1. AgIn [P-6m2], +2% biaxial strain in the (11-20) plane: DFT (PBEsol) (remark: doubtful) E_strained − E_unstrained 1.038 meV per atom
2. Hf2Au [I4/mmm, #139]: DFT (PBEsol) (remark: doubtful) average volume per atom 19.7 Å3/atom [measured: volume = 20.19 Å³/atom (diffraction)]